Simulation summary

At the DFT (r2SCAN) level, Ta<sub>2</sub>Ru<sub>3</sub>RhB<sub>4</sub> (tantalum ruthenium rhodium boride) (space group P1) shows a root-mean-square Fermi velocity of 1.44 10⁵ m/s.

According to DD-r2SCANH with spin-orbit coupling, NaGeIO<sub>6</sub> (space group P312) has an excess of the least direct gap over the band gap by DD-r2SCANH of 0.21 eV.

At the r2SCAN+D4 level, Ag<sub>3</sub>AuI<sub>4</sub> (silver gold iodide) (space group P-42m) shows a net moment of 0.00 μB/atom.

According to DFT (r2SCAN), TbAgPo<sub>2</sub> (space group P2<sub>1</sub>2<sub>1</sub>2<sub>1</sub>) has an energy of formation of -0.83 eV/atom.

According to r2SCAN+rVV10, Hg<sub>2</sub>GeSe (space group P-3m1) has a width of the hyperbolic range of photon energy of 0.28 eV, a chroma C* of 6, a lightness L* of 77, a redness a* of 6, a yellowness b* of 0.00 and a least plasma energy over polarisations of 1.38 eV.

At the BEEF-vdW level, PbInI3 (space group R-3) shows a net moment of 0.00 μB/atom.

At the DFT (r2SCAN) level, Ti<sub>2</sub>ZnAl<sub>5</sub> intermetallic (space group I4/mmm) shows a net moment of 0.00 μB/atom.

According to rev-vdW-DF2, Rb2Cu2GeS4 (space group C222) has an energy of formation of -0.70 eV/atom.

According to r2SCAN+D4, Au(NH<sub>3</sub>)Br (space group P2<sub>1</sub>/m) has a density of 5.65 g/cm³ and an energy above competing phases of 80 meV/atom.

At the DFT (r2SCAN) level, NbO<sub>2</sub>I (space group P2<sub>1</sub>/m) shows a mean electron mass of 0.78 m_e.

At the r2SCAN+rVV10 level, BaIr<sub>2</sub>B<sub>2</sub> (barium iridium boride) (space group I4/mmm) shows an energy of formation of -0.58 eV/atom.

According to r2SCAN, of the electrons alone, at long wavelengths, ScTiNbO<sub>6</sub> (scandium titanium niobium oxide) (space group P4<sub>2</sub>) has a refractive index of 2.352 and a birefringence of 0.163.

According to r2SCAN+D4, CuGaCl<sub>4</sub> (copper gallium chloride) (space group P-42c) has a density of 3.18 g/cm³ and an energy above competing phases of -33 meV/atom.

According to DFT (r2SCAN), SrYPt<sub>2</sub>As<sub>2</sub> (strontium yttrium platinum arsenide) (space group P6<sub>3</sub>/mmc) has a density of 9.02 g/cm³, an energy above competing phases of -9 meV/atom, a cohesive energy of 5.12 eV/atom and a states at Fermi level of 0.30 per eV per atom.

At the r2SCAN+rVV10 level, brannerite-type MgV<sub>2</sub>O<sub>6</sub> (remark: without LO-TO splitting) shows a top optical phonon of 947 cm-1. In experiments on it, the highest zone-centre phonon is 922 cm⁻¹ (monoclinic brannerite-type, powder, 300 K, Raman).

At the vdW-DF3-opt2 level, RePS (space group Pmn2<sub>1</sub>) shows a volume of 15.2 Å³/atom.